Simulation summary

DD-r²SCANH run on ordered Ti0.5Zr0.5O2 [Pmc21, orthorhombic] finished: calculated smallest direct gap = 5.873 eV; vs experimental value: Ti0.5Zr0.5O2 (alloy, Pbcn): band gap = 3.65 eV (diffuse reflectance at room temperature)
HSE06 run on RbZn2AlS4 (rubidium zinc aluminum sulfide) [I-42m, tetragonal] finished: calculated smallest direct gap = 2.533 eV
HSE06 run on Br4 Cl2 Ge1 Rb2 [C2/m, monoclinic] finished: calculated smallest direct gap = 2.041 eV
PBEsol run on RbCa2O6At [R-3], on the lattice of RbSr2O6At finished: calculated smallest direct gap = 1.261 eV
HSE06 run on 27R-SiC, -1% [0001] uniaxial strain finished: calculated smallest direct gap = 4.235 eV; vs experimental value: unstrained SiC (3C, F-43m): smallest direct gap = 6.0 eV (298 K)
WC run on I2 Li5 N1 [Immm, orthorhombic] finished: calculated smallest direct gap = 2.426 eV
HSE06 run on Hf2PtNiGe2 (hafnium platinum nickel germanide) [R3m, rhombohedral] finished: calculated smallest direct gap = 1.787 eV
HSE06 run on Sr2AlAsO6 [Fm-3m], +1% uniaxial strain along [111] finished: calculated smallest direct gap = 3.197 eV